DFT results

DFT-PBEsol gives Y3SiGeF (Pmm2, orthorhombic) (1 + 1 superlattice) a volume of 22.9 Å³/atom. DFT-PBE predicts that ordered In0.5Ga0.5P0.5Sb0.5 (P3m1, trigonal) has a theoretical band gap of 0.00 eV. DFT-PBE predicts that a 2D slab of GeBrI (two layers, turned 180°, I over Br) (remark: doubtful) has an electron affinity of 4.50 eV. DFT-PBE predicts that ordered TaSn0.5Si0.5C2 (P3m1, trigonal) (3 + 3 superlattice) has a density of states within about 0.4 eV of the Fermi level of 0.319 states/eV per atom. DFT-PBEsol predicts that TiW2 (Fmmm, orthorhombic) has a density of states within about 0.4 eV of the Fermi level of 0.937 states/eV per atom. PET-OMat-S (machine-learned potential) predicts that ZrSnSe4 (Cmmm, orthorhombic) has an energy of formation of -0.68 eV/atom. DFT-PBE gives ordered LaAl0.5Ga0.5O3 (P4/mmm, tetragonal) (1 + 1 superlattice) a mean electron mass of 0.56 m_e. hybrid DFT (HSE06) predicts that a 2D slab of VTeSe has a net moment of 0.33 μB/atom. mBJ gives Sr2Ca2As2O (Cmm2, orthorhombic) (2 + 2 superlattice) a theoretical band gap of 1.84 eV. WC gives FePdNiPt (P4/mmm, tetragonal) (1 + 1 superlattice) (remark: doubtful: it includes the strain energy of another functional's geometry) an energy of formation of -0.11 eV/atom. DFT-PBE gives CeYCu2Zn2P4 (Pm, monoclinic) (1 + 1 superlattice) a density of states within about 0.4 eV of the Fermi level of 0.494 states/eV per atom, a spin polarisation near the Fermi level of 72.61 % and a largest spin moment on one atom of 0.767 μB. MACE-MPA-0 (machine-learned potential) gives Y2Fe2CuNi6Pt (P-6m2, hexagonal) (1 + 1 superlattice) a volume of 14.6 Å³/atom. rev-vdW-DF2 gives Sn2Pb2SSe3 (Pm) (4 + 4 superlattice) an energy of formation of -0.54 eV/atom. r2SCAN+rVV10 gives a sheet of WSe2 (two layers, turned 180°, Se over a hollow) a theoretical band gap of 1.58 eV. DFT (r2SCAN) gives ordered PdGe0.5Si0.5 (Pmn2_1, orthorhombic) a density of states within about 0.4 eV of the Fermi level of 0.265 states/eV per atom. MACE-MPA-0 (machine-learned potential) predicts that Mg2CdAsP (P-4m2) (2 + 2 superlattice) has a volume of 21.1 Å³/atom. r2SCAN+rVV10 gives a 2D slab of carbon (C) (two layers, parallel, C over C) (remark: doubtful) a work function of 4.30 eV. DFT (r2SCAN) gives SrCaN (P2/c) (2 + 2 superlattice) a density of states within about 0.4 eV of the Fermi level of 0.278 states/eV per atom. PET-OMat-S (machine-learned potential) gives FeNiSeTe (P-6m2, hexagonal) (4 + 4 superlattice) a volume of 17.6 Å³/atom. DFT-PBE gives A15 Ta3Sb an energy of formation of -0.08 eV/atom. Measurements on ZnSiO3 (phase not stated) find a formation enthalpy of -1262 kJ/mol, or -2.616 eV/atom. SevenNet-l3i5 (machine-learned potential) gives zinc metasilicate (ZnSiO3) (C2/m, monoclinic) an energy of formation of -2.06 eV/atom. In the lab, Cu (Fm-3m) shows a plasma energy of 8.8 eV (Drude fit to optical data). DFT-PBE gives copper (Cu) (Fm-3m, cubic) a density of states within about 0.4 eV of the Fermi level of 0.303 states/eV per atom, a Drude plasma energy (mean over directions) of 8.942 eV and a resistivity times mean free path, ρλ (mean over directions) of 6.761 10⁻¹⁶ Ω m². rev-vdW-DF2 gives a 2D slab of boron nitride (BN) an energy of formation of -1.31 eV/atom. DFT-PBEsol gives HfVSiGe (Pmm2, orthorhombic) a volume of 15.7 Å³/atom.